DFT results

Q: What does hybrid DFT (HSE06) give for the (001) surface plane of monoclinic ordered Ge₀.₃₁₂₅Si₀.₆₈₇₅ (Cm, monoclinic) (a half layer of Ge termination above Ge and Ge, from the bulk band edges)?
A: The ionization potential is 4.72 eV.

Q: What does DFT (r2SCAN) give for the (001) surface plane of monoclinic strontium aluminate (C2, monoclinic) (O termination above Al, from the bulk band edges)?
A: The ionization potential is 7.60 eV.

Task: estimate the hybrid DFT (HSE06) result for the (001) surface plane of orthorhombic InSb(P₂O₇)₂ (Pna2₁, orthorhombic) (O termination above O and O, from the bulk band edges).
Answer: ionization potential 11.24 eV

Q: What does DFT (r2SCAN) give for the (105) surface plane of tetragonal Ba₄Sn₃O₁₀ (I4/mmm, tetragonal) (a half layer of Ba₂O termination above O, from the bulk band edges)?
A: The ionization potential is 4.77 eV.

Q: What does hybrid DFT (HSE06) give for the (010) surface plane of orthorhombic ordered CdTe₀.₇₅Se₀.₂₅ (Pmm2, orthorhombic) (CdTe termination above CdSe, from the bulk band edges)?
A: The ionization potential is 5.80 eV.

Q: What does DFT (r2SCAN) give for the (100) surface plane of orthorhombic K₃AuSn₄ (Pmmn, orthorhombic) (Sn termination above K₃AuSn₂, from the bulk band edges)?
A: The ionization potential is 3.74 eV.

Q: What does r²SCAN+rVV10 give for the (001) surface plane of monoclinic ordered BaTe₀.₅Se₂.₅ (Cm, monoclinic) (Te termination above BaSe₂, from the bulk band edges)?
A: The ionization potential is 4.35 eV.

Task: estimate the DFT (r2SCAN) result for the (001) surface plane of monoclinic Gd₄Al₄O₁₁ (Pm, monoclinic) (2 O termination above Gd, Al₂O and O, from the bulk band edges).
Answer: ionization potential 3.63 eV

Task: estimate the DFT (r2SCAN) result for the (111) surface of PbF2 (Fm-3m) (ending in F over Pb, from the bulk band edges).
Answer: ionization potential 7.02 eV

Q: What does DFT (r2SCAN) give for the (100) surface plane of delta-strontium metasilicate (O termination above O and Sr, from the bulk band edges)?
A: The ionization potential is 7.12 eV.

Task: estimate the DFT (r2SCAN) result for the (120) surface of Ag2MgGeS4 (Pmn21) (ending in AgS over Mg, S and S, from the bulk band edges).
Answer: ionization potential 5.70 eV

Task: estimate the DFT (r2SCAN) result for the (100) surface plane of monoclinic CuAs₂O₆ (C2/c, monoclinic) (O termination above O, As and O, from the bulk band edges).
Answer: ionization potential 8.09 eV

Task: estimate the DFT (r2SCAN) result for the (101) surface plane of chalcopyrite zinc germanium arsenide (a half layer of As termination above Zn, As and Ge, from the bulk band edges).
Answer: ionization potential 4.67 eV

Q: What does hybrid DFT (HSE06) give for the (011) surface plane of orthorhombic strontium titanate (Imma, orthorhombic) (O termination above Ti, from the bulk band edges)?
A: The ionization potential is 8.15 eV.
In the lab, SrTiO3 (cubic perovskite, Pm-3m) shows an ionisation energy of 7.5 eV ((001) face, photoelectron spectroscopy).

Q: What does hybrid DFT (HSE06) give for the (112̄) surface plane of monoclinic BiCuO₂ (P2₁/m, monoclinic) (BiO termination above CuO, from the bulk band edges)?
A: The ionization potential is 5.12 eV.

Q: What does r²SCAN+U give for the (010) surface plane of orthorhombic MnGeO₄ (Cmmm, orthorhombic) (O termination above MnGeO₂, from the bulk band edges)?
A: The ionization potential is 7.97 eV.

Task: estimate the hybrid DFT (HSE06) result for the (001) surface plane of tetragonal Ti₂Ni₂GaSb (I4̄2d, tetragonal) (a half layer of Ni termination above Ti, from the bulk band edges).
Answer: ionization potential 4.53 eV

Task: estimate the hybrid DFT (HSE06) result for the (110) surface of spinel ZnFe2O4 (Fd-3m) (ending in half a plane of O over half a plane of Fe, half a plane of O and ZnFeO2, from the bulk band edges).
Answer: ionization potential 7.26 eV

Q: What does hybrid DFT (HSE06) give for the (011) surface plane of monoclinic lanthanum phosphate (P2₁/c, monoclinic) (O termination above O and La, from the bulk band edges)?
A: The ionization potential is 8.24 eV.

Task: estimate the hybrid DFT (HSE06) result for the (100) surface plane of diamond-cubic germanium (Ge termination above Ge, from the bulk band edges).
Answer: ionization potential 4.71 eV
Measurements on Ge (Fd-3m) find an ionisation energy of 4.81 eV (single crystal, cleaved surface, p-type sample, before annealing, photoelectric threshold).

Q: What does hybrid DFT (HSE06) give for the (001) surface plane of chalcopyrite BeGeAs₂ (a half layer of As termination above BeGe, from the bulk band edges)?
A: The ionization potential is 5.50 eV.

Q: What does r²SCAN+U+rVV10 give for the (121) surface plane of triclinic In₂Cr₃F₈ (P1̄, triclinic) (4 F termination above InCr, from the bulk band edges)?
A: The ionization potential is 4.67 eV.

Task: estimate the r²SCAN+U result for the (100) surface plane of triclinic BaFe₂(P₂O₇)₂ (P1̄, triclinic) (O termination above a half layer of Ba and P, from the bulk band edges).
Answer: ionization potential 8.01 eV

Q: What does hybrid DFT (HSE06) give for the (001) surface plane of double perovskite Sr₂NdBiO₆ (2 O termination above NdBi, from the bulk band edges) (remark: 4f levels left out)?
A: The ionization potential is 6.34 eV.